Computed values

compound & space group & system & functional & remark & result & lab value \\
\hline
SnPt2S2Te2Se2 & - & sheet & LAK & - & E$_{vac}$ − E$_{VBM}$ 5.85 eV & - \\
SiO2 & C2 & neutral O vacancy (site 2 of 5), 36-atom cell, O-rich & r2SCAN & - & ΔE$_f$ 5.91 eV & - \\
Sb4STe5 & P1 & neutral Sb interstitial, 30-atom cell, from the pure elements & PBE+D3(BJ) & - & ΔE$_f$ 1.48 eV & - \\
BiSbSe$_2$I$_2$ & P2$_1$/m & 2D form, 2 ML & PBE+D3(BJ) & - & calculated band gap 1.41 eV & - \\
YScInN$_3$ & P3m1 & - & PBEsol & - & effective mass of electrons 0.47 m0 & - \\
NaCl-type CsI (001) surface & - & d$_{slab}$ = 15.6 Å & r2SCAN & - & CBM depth below vacuum 1.16 eV & CsI (Pm-3m): electron affinity = 0.1 eV \\
InGa$_2$P$_3$ & Cm & - & rSCAN & doubtful: it includes the strain energy of another functional's geometry & formation energy -0.45 eV/atom & - \\
GaAlN2 & P4/mmm & (110) surface, 18.6 Å film & LDA & - & CBM depth below vacuum 4.08 eV & - \\
α-W (110) surface & - & d$_{slab}$ = 11.3 Å & LDA & - & work function 5.03 eV & work function = 5.25 eV ((110) face, clean surface before Cs exposure) \\
ordered InSe$_{0.5}$S$_{0.5}$ & P$\bar{3}$m1 & neutral $\mathrm{In_{S}}$ center, (0001) biaxial strain ε = -1.5%, 32-atom cell, relative to the pure elements & SevenNet-0+D3(BJ) (machine-learned potential) & - & ΔE$_f$ 1.69 eV & - \\
MgAl2 & - & (11-20) film, about 7 Å thick ({110} on the underlying cubic axes), with In for the outermost Al & PW91 & doubtful & density of electronic states g(E) within roughly 0.2 eV on either side of the Fermi level 0.498 states/eV per atom & - \\
Mg6SbP2As & C2/m & - & PBEsol & - & formation energy -0.40 eV/atom & - \\
ZnSnAs$_2$ & P3m1 & - & PET-MAD-S 1.6 (machine-learned potential) & - & average volume per atom 25.5 A^3/atom & ZnSnAs2 (I-42d): volume = 25.04 Å³/atom (diffraction) \\
3C-SiC & F$\bar{4}$3m & - & PBE & doubtful: it includes the strain energy of another functional's geometry & formation energy -0.27 eV/atom & formation enthalpy = -62.7 kJ/mol (3C, 298 K) \\
ferroelectric orthorhombic HfO$_2$ (100) surface & - & d$_{slab}$ = 7.8 Å & AM05 & doubtful: it includes the strain energy of another functional's geometry & surface energy σ 1.44 J/m² & - \\
V$_2$Cl (001) surface & C222 & d$_{slab}$ = 11.5 Å & LDA & doubtful: it includes the strain energy of another functional's geometry & surface energy σ 4.42 J/m² & - \\
B1 ZnO (001) surface & - & d$_{slab}$ = 6.4 Å & HSE06@PBE & - & calculated band gap 2.47 eV & bulk ZnO (phase not stated): band gap = 3.44 eV (low temperature, low-temperature optical spectroscopy) \\
ZrO$_2$ & Pca2$_1$ & $\mathrm{N_{O}}$ center (3-fold site), 12.5% N substitution & HSE06@PBE & - & calculated electronic gap between occupied and empty levels 2.251 eV; net μ$_{spin}$ per cell 1 μB; largest atomic spin magnetic moment 0.271 μB & - \\
YMn6SnGe5 & P-6m2 & - & PBE & - & magnetic moment per atom 0.91 μ_B/atom & - \\
ordered Ge$_{0.5}$Sn$_{0.5}$O$_2$ & Pmn2$_1$ & neutral $\mathrm{Vac_{O}}$ center (next to 3 Ge), 24 atoms per supercell, pure elements as reference & r²SCAN+D3(BJ) & doubtful: it includes the strain energy of another functional's geometry & ΔE$_f$ 5.09 eV & - \\
CuHFCl & R3m & - & PBE+D3(BJ) & - & average volume per atom 17.4 A^3/atom & - \\
MgCrO$_4$ & I4$_1$/amd & - & LAK & doubtful: it includes the strain energy of another functional's geometry & formation energy -2.18 eV/atom & MgCrO4 (phase not stated): formation enthalpy = -318.3 kcal/mol \\
LiSc$_2$Pt (110) surface & Fm$\bar{3}$m & d$_{slab}$ = 4.6 Å & PBEsol & - & surface energy σ 1.28 J/m² & - \\
dhcp Al & P6$_3$/mmc & neutral $\mathrm{Vac_{Al}}$ center (site 2 of 2), 48-atom supercell & r²SCAN+rVV10 & doubtful & density of electronic states g(E) within roughly 0.4 eV on either side of the Fermi level 0.397 states/eV per atom & - \\
In$_2$AlAsSb$_2$ & P3m1 & $\mathrm{Mg_{In}}$ center (next to 1 As and 3 Sb), biaxially strained by +2% in the ordered crystal's own (0001) plane, 1 out of 8 & r2SCAN & doubtful: it includes the strain energy of another functional's geometry & energy of substitution 0.20 eV & - \\
ScGaMgO4 & R3m & (11-20) surface, 8.3 Å film & PBE & - & calculated band gap 3.04 eV & - \\
B20 CoGe (001) surface & P2$_1$3 & d$_{slab}$ = 6.8 Å & PBEsol & - & mean NN distance 2.335 Å; z$_{max}$ − z$_{min}$ of the slab's atomic positions 5.438 Å; shortest interatomic distance 2.299 Å & - \\
ordered W$_{0.5}$Mo$_{0.5}$Si$_2$ (001) surface & I4$_1$/amd & d$_{slab}$ = 11.7 Å & PBEsol & - & work function 4.49 eV & - \\
Cs$_2$PtC$_2$ (11$\bar{2}$0) surface & P$\bar{3}$m1 & d$_{slab}$ = 8.6 Å & HSE06@PBE & - & calculated band gap 1.35 eV & - \\
Al$_6$AsP$_2$Sb$_3$ & P31m & - & PBEsol & - & calculated band gap 0.25 eV & - \\
CoCu2Au3In6 & P2/m & - & WC & - & density of electronic states g(E) within roughly 0.4 eV on either side of the Fermi level 0.436 states/eV per atom & - \\
TiNiGe (100) surface & Pnma & d$_{slab}$ = 12.4 Å & PBEsol & - & work function 2.99 eV & - \\